Calculations on ordered Ge0.75Si0.25 (R3m, #160) (shear strain of +1.2% between the [0001] and [11-20] directions) with revTPSS yield a ΔE vs. the undeformed cell of 0.467 meV per atom and a stress in shear of 0.556 GPa.

Experiment gives Ga0.75Al0.25N (alloy, P63mc) a band gap of 3.95 eV (film, 106 nm, 300 K, spectroscopic ellipsometry). Calculations on ordered Ga0.75Al0.25N (P3m1, #156) (under biaxial strain of +2.4% in the (10-10) plane, other dimensions fixed) with HSE06@PBE yield a theoretical direct band gap of 3.157 eV.

Calculations on CoRh2NiAl4 intermetallic (I4mm, #107) with WC yield a DOS within ~0.2 eV of EF of 0.444 states/eV per atom.

With PBEsol, we obtain for antiperovskite CInY3 (-1.2% (110) biaxial strain) a cell volume per atom of 22.6 Å³ per atom.

With PET-OMat-S (machine-learned potential), we obtain for CoCu4IrMoW (Amm2, #38) (-1% (001) biaxial strain) a ΔE vs. the undeformed cell of 2.160 meV per atom and an average in-plane stress (tensile positive) of -2.659 GPa.

With PBE, we obtain for MnOSZn (P3m1, #156) (-0.75% [0001] uniaxial strain) a lowest optical-branch frequency at the BZ center (negative for an imaginary mode) of 76.07 cm-1.

With PBEsol, we obtain for the magnesium lithium phosphide MgLi5P (P4/mmm, #123) a formation energy from the elements of -0.30 eV per atom.

In the lab, HNaS (R-3m) shows a formation enthalpy of -56.76 kcal/mol. Calculations on HNaS (P2_1/m, #11) with LDA (remark: doubtful: it relaxed to a cell whose proportions differ from the given one's by over 8%) yield a formation energy from the elements of -0.86 eV per atom.

With PBEsol, we obtain for MgZn2O3 (P63mc) (at 3 GPa) a cell volume per atom of 11.6 Å³ per atom.

As measured, Nb3Pt (Pm-3n) has a volume of 17.13 Å³/atom (diffraction). With PET-OMat-S (machine-learned potential), we obtain for A15 Nb3Pt (Pm-3n) a cell volume per atom of 17.6 Å³ per atom.

Calculations on RuCo5Ni intermetallic (Cm, #8) (+1.2% [010] uniaxial strain) with PBE yield a DOS within ~0.2 eV of EF of 1.425 states/eV per atom, a spin polarization P close to the Fermi level of -41.03 %, a largest single-site spin moment (m_max) of 1.806 μB, a ΔE vs. the undeformed cell of 1.283 meV per atom and a uniaxial stress (tension positive) of 2.921 GPa.

With rev-vdW-DF2, we obtain for ZrWS4 (P2/m) (at 1.5 GPa) a longest Zr–neighbour distance in the first coordination sphere of 2.539 Å and a ΔV/V0 of -3.193 %.

With PBE+D3, we obtain for rutile O2Sn (remark: doubtful: it includes the strain energy of another functional's geometry) an energy difference ΔE with respect to the P3221 phase of -351.5 meV per atom.

Calculations on AuMgPt4 intermetallic (P-6, #174) with SevenNet-0 (machine-learned potential) yield a single-crystal elastic constant C44 of 28.44 GPa, a VRH Poisson's ratio of 0.412, a longitudinal wave velocity of the polycrystalline aggregate of 3.638 km s⁻¹, a speed of sound (shear waves, polycrystal) of 1.410 km s⁻¹ and a Debye temperature from elastic constants of 188.4 K.

Calculations on Zr9Cr4Fe intermetallic (P6_3/mmc, #194) with PBE yield a cell volume per atom of 18.8 Å³ per atom.

With r2SCAN+rVV10+SOC, we obtain for Ga2In2Se3Te (Cm, #8) (+2% (100) biaxial strain) a theoretical direct band gap of 0.332 eV.

Calculations on Ge2In2O5 (P-3m1, #164) with rev-vdW-DF2 yield a hole effective mass (harmonic mean over directions) of 1.236 m_0.

Experimentally, CuSe (P63/mmc) has a volume of 19.31 Å³/atom (diffraction). Calculations on CuSe (F-43m) with r2SCAN+D3(BJ) yield a cell volume per atom of 19.8 Å³ per atom.

Calculations on ordered Co2Ge0.5Si0.5 (P-6m2, #187) with PBE yield a lattice constant a of 3.944 Å, a unit-cell edge length c of 4.953 Å, a density of 8.374 g cm⁻³ and a ⟨dNN⟩ of 2.327 Å.

Measurements on Fe0.25Pt0.75 (alloy, Fm-3m) find a saturation moment per atom of 0.94 μB (4.2 K, magnetization). Calculations on L12 FePt3 (Pm-3m, #221) with PBE yield a magnetization M of 1.08 μ_B/atom.

Calculations on CaPbSe2 (R-3m) with PBEsol yield a bulk modulus K of 53 GPa.

Calculations on Al2As2InSb (P3m1, #156) with PBEsol yield a formation energy from the elements of -0.21 eV per atom.

With r2SCAN+rVV10, we obtain for the sodium cadmium telluride Na2Cd3Te4 (P-43m, #215) a formation energy from the elements of -0.66 eV per atom.

Calculations on Pt3Cd3Sn2 (Pmm2) (+1% biaxial strain in the (001) plane) with PBE yield a lattice constant a of 3.463 Å, a cell length b of 8.300 Å, a unit-cell edge length c of 5.959 Å, a density of 11.24 g cm⁻³, a ⟨dNN⟩ of 2.738 Å and a shortest Pt–neighbor distance in the first coordination shell of 2.648 Å.